| Crystal | Symmetry | Functional | Remark | Result | expt. |
|---|---|---|---|---|---|
| GeBr2 | P-3, No. 147 | hybrid DFT (HSE06) | - | calculated least direct gap 3.12 eV | - |
| indium vanadium oxide InVO4 | I41/amd, No. 141 | DFT (PBEsol) | without LO-TO splitting | top optical phonon 908 cm⁻¹ | InVO4 (Cmcm): highest zone-centre phonon 918 cm⁻¹ (Raman) |
| ordered LuMg0.5Cd1.5 | Pmm2, No. 25 | r2SCAN+rVV10 | - | energy of formation -0.24 eV per atom | - |
| strontium ruthenium germanide Sr2Ru2Ge | Immm, No. 71 | DFT (r2SCAN) | - | energy of formation -0.11 eV per atom | - |
| francium yttrium actinium sulfide Fr2YAcS4 | P-3m1, No. 164 | DFT (r2SCAN) | - | calculated band gap 2.75 eV | - |
| KPt3(CN)7 | C2221 | hybrid DFT (HSE06) | - | calculated least direct gap 2.41 eV; calculated band gap with spin-orbit coupling 2.13 eV | - |
| Cd2GeO4 | I4/mmm, No. 139 | hybrid DFT (HSE06) | - | calculated band gap 2.38 eV | Cd2GeO4 (amorphous): optical gap 3.4 eV |
| ordered Cs0.2Li0.8Cl | Cmmm, No. 65 | DFT (r2SCAN) | - | energy of formation -2.09 eV per atom | - |
| sodium beryllium arsenide Na4BeAs2 | R-3m, No. 166 | DFT (r2SCAN) | - | volume 25.0 Å³ per atom | - |
| Ba4PtGa2 | P-3m1 | DFT (r2SCAN) | - | density 4.96 g/cm³; energy above competing phases 7 meV/atom; cohesive energy 3.37 eV/atom; states at Fermi level 0.35 per eV per atom | - |
| Mn3SeS2 | Imm2, No. 44 | HSE06+D3 | - | calculated least direct gap 3.40 eV; density 3.85 g/cm³ | - |
| rubidium lithium lead telluride RbLiPb2Te3 | R3m, No. 160 | hybrid DFT (HSE06) | - | calculated band gap 1.93 eV | - |